Calculated properties

formula  symmetry  theory  mean atomic volume [Å3/atom]  experiment
rhombohedral Bi2Ni3S2  R-3m  r2SCAN+rVV10  17.7  Bi2Ni3S2 (C2/m): volume 18.28 Å³/atom (diffraction)
Sr4Mn4O11  Cm  r2SCAN+U  12.4  -